First-principles data

Within PET-OMat-S (machine-learned potential), CV2 (Fd-3m) (remark: without LO-TO splitting) is found to have a highest-frequency Γ mode without LO–TO splitting of 767 cm⁻¹.

Within MACE-MPA-0 (machine-learned potential), In2MnSr (I4/mmm) (remark: not the ground state) is found to have a wavenumber of the lowest-lying optical phonon at the Brillouin zone centre (negative if imaginary) of 14.02 cm⁻¹.

Within HSE, O3SrTi (P4mm) is found to have a calculated lowest direct bandgap of 3.788 eV. In experiments on O3SrTi (cubic perovskite, Pm-3m), the smallest direct gap is 3.75 eV (Γ-Γ).

Within GGA-PBEsol, IrPd (R-3m) (under biaxial strain of -2.4% in the (0001) plane) is found to have a strain component in the direction normal to (0001) of 1.779 %.

TiGeSi (C2/c) (-1% uniaxial strain along [001]) was studied in MACE-MPA-0 (machine-learned potential), where its strain-induced change in total energy equals 1.294 meV per atom and its stress along the uniaxial loading direction (positive for tension) equals -2.780 GPa.

Nb2O5 (Pmmn) (-1% uniaxial strain along [001]) was studied in HSE06@PBE, where its calculated lowest direct bandgap equals 4.710 eV. Measurements on unstrained Nb2O5 (orthorhombic T-phase, Pbam) find a band gap of 3.42 eV (powder, UV-vis spectroscopy).

Cl6KTeTl (P42/mmc) was studied in HSE06@PBE, where its calculated lowest direct bandgap equals 3.314 eV.

Within AM05, Br2LiTl (P4/mmm) (remark: doubtful) is found to have a directionally averaged hole effective mass (harmonic mean) of 3.784 m_0.

Within LDA, AuGaSe2 (P3m1) (pressurized to 1 GPa) (remark: doubtful) is found to have a mean carrier speed at the Fermi energy of 3.052 10⁵ m/s.

Ba2CrMnO6 (Fm-3m) was studied in PBE+U, where its unit-cell parameter a equals 7.955 angstrom.

Within GGA-PBEsol, CuTa (R-3m) (under biaxial strain of +2.25% in the (0001) plane) is found to have a unit-cell parameter a of 2.822 angstrom, a unit cell dimension c of 13.49 angstrom, a ρ_calc of 13.09 g/cc, a mean nearest-neighbour (NN) spacing of 2.777 angstrom, a d_min(Ta–first shell) of 2.777 angstrom and a longest Ta–neighbour distance in the first coordination sphere of 2.822 angstrom.

CN3Ti4 (C2/m) (+0.8% axial strain in the [100] direction) was studied in GGA-PBEsol, where its longest Ti–neighbour distance in the first coordination sphere equals 2.133 angstrom and its average lateral strain equals -0.183 %.

Within GFN1-xTB (tight binding), HfSi3C4 (P3m1) is found to have a mean atomic volume of 12.5 Å^3/atom.

GeSb2Se2Te2 (R3m) (under biaxial strain of -0.8% in the (0001) plane) was studied in rev-vdW-DF2, where its mean atomic volume equals 28.3 Å^3/atom.

Within GGA-PBEsol, SnGeSi2O8 (Pm) (-2.25% biaxial strain in the (100) plane) is found to have a mean atomic volume of 9.1 Å^3/atom.

Ga2InO6Sc (Cm) was studied in GGA-PBEsol, where its calculated lowest direct bandgap equals 2.330 eV.

rock-salt LaN (Fm-3m) (under biaxial strain of +3% in the (001) plane) was studied in r²SCAN, where its mean atomic volume equals 19.3 Å^3/atom. When unstrained LaN (Fm-3m) is measured, the volume is 18.50 Å³/atom (diffraction).

InAlO3 (Cm) (-0.8% biaxial strain in the (010) plane) was studied in GGA-PBEsol, where its average electron effective mass equals 0.26 m_0.

Within LDA, a nanosheet of S2SeTeV2 (remark: doubtful) is found to have a WF of 5.14 eV.

C2Na2Pd (P-3m1) was studied in PET-OMat-S+D3(BJ) (machine-learned potential), where its modulus of rigidity (Hill average) equals 20.93 GPa, its VRH Young's modulus equals 54.76 GPa, its C11 equals 48.34 GPa, its C12 equals 22.16 GPa, its C13 equals 16.06 GPa and its C33 equals 343.6 GPa.

Au2Cu2In3Sn (Pmm2) (under biaxial strain of +2% in the (010) plane) was studied in PET-OMat-S (machine-learned potential), where its strain-induced change in total energy equals 2.795 meV per atom and its average in-plane stress (tensile positive) equals 0.911 GPa.

Within r²SCAN, Bi2CaMg2 (P-3m1) (remark: without LO-TO splitting) is found to have a highest-frequency Γ mode without LO–TO splitting of 240 cm⁻¹.

Within LDA (VWN), rock-salt CZr (Fm-3m) is found to have a D(E) averaged from about 0.2 eV below to about 0.2 eV above EF of 0.154 states/eV per atom and a mean carrier speed at the Fermi energy of 5.572 10⁵ m/s.

Within GGA-PBEsol, CHfNZr (P2/m) (P2/m starting geometry (form 2)) is found to have a D(E) averaged from about 0.4 eV below to about 0.4 eV above EF of 0.240 states/eV per atom and an energy relative to the P2/m (form 1) phase of -4.350 meV per atom.